Simulation summary

At the DFT-r2SCAN level, rock-salt barium sulfide ((111) biaxial strain, ε = -1.5%) shows a calculated smallest direct gap of 2.630 eV. In the lab, unstrained BaS (NaCl type, Fm-3m) shows a smallest direct gap of 3.94 eV (single crystal, 2 K, direct gap at X point).

According to AM05, zinc-blende ZnSe (F-43m, no. 216) has an electron effective mass of 0.10 electron masses. Experimentally, ZnSe (F-43m) has an electron mass of 0.17 m_e (cubic).

According to DFT-HSE06, zinc-blende gallium phosphide (F-43m, no. 216) has a calculated smallest direct gap of 2.716 eV. Measurements on it find a smallest direct gap of 2.76 eV (E0 transition).

At the DFT (LDA) level, zinc telluride (P6_3/mmc, no. 194) shows a formation energy of -0.12 eV per atom. When ZnTe (F-43m) is measured, the formation enthalpy is -119.3 kJ/mol (298 K).

According to PBEsol+D3(BJ), CsSnAs (P63mc) has an electron effective mass of 0.17 electron masses.

According to DFT-PBEsol, BeZnS2 (P3m1, no. 156) (-1% strain applied along the [0001] axis) has a longitudinal speed of sound in a polycrystal of 6.508 km/s, a transverse speed of sound in a polycrystal of 3.569 km/s and an elastic Debye temperature of 464.7 K.

At the DFT-PBEsol level, CsCl-type ZnY shows a density of 5.867 g/cm³, a mean distance to the nearest neighbour of 3.050 Å, a lattice constant a of 3.521 Å and a mean distance from the Zn site to its 8 nearest neighbours of 3.050 Å. When it is measured, a = 3.577 Å.

According to DFT-r2SCAN, TiAgAl2 (P-6m2, no. 187) has a lowest optical phonon at the zone centre (negative if imaginary) of 93.21 cm⁻¹, a resistivity from phonons at 300 K (in the basal plane) of 18.20 μΩ cm, a resistivity from phonons at 300 K (along c) of 62.33 μΩ cm and an electrons' mean free path at 300 K of 8.237 nm.